Calculated properties

Formula	Symmetry	expt.	Functional	Volume [Å³/atom]
MgPdAl	Imma	-	r²SCAN+rVV10	16.4
CsNaS	P4/nmm, no. 129	volume = 30.43 Å³/atom (diffraction)	r²SCAN+rVV10	29.5
ScVO$_4$	Cmcm, no. 63	ScVO4 (I41/amd): volume = 11.72 Å³/atom (diffraction)	DFT (r2SCAN)	13.0
Tl$_3$Sn$_2$Bi$_4$	Cccm, no. 66	-	r²SCAN+rVV10	30.2
HfNiBi	Pmma, no. 51	-	r²SCAN+rVV10	21.8
beta-Ag$_2$Te	-	volume = 22.58 Å³/atom (295 K, diffraction)	r²SCAN+rVV10	22.5
Hg$_3$ZrSe$_2$Br$_6$	P2$_1$/c, no. 14	volume = 29.88 Å³/atom (diffraction)	r²SCAN+rVV10	29.7
LaCu2O4	C2/c	-	r²SCAN+U	12.1
TlBa5I4	I4/m	-	DFT (r2SCAN)	45.0
Ga$_2$GeO$_5$	I4$_1$/amd, no. 141	-	DFT (r2SCAN)	11.6
CrOF	Pmn2$_1$, no. 31	-	r²SCAN+U	10.5
MgZnSnO4	Imma	-	DFT (r2SCAN)	11.5
Sc$_2$Te	Pnma, no. 62	-	r²SCAN+rVV10	23.4
Ti(SeO$_3$)$_2$	P2$_1$/c, no. 14	volume = 13.75 Å³/atom (diffraction)	DFT (r2SCAN)	16.1
Ba$_2$RhZn	P6$_3$/mmc, no. 194	-	vdW-DF3-opt2	35.2
Pm$_2$Ag	P4/mmm, no. 123	-	DFT (r2SCAN)	28.7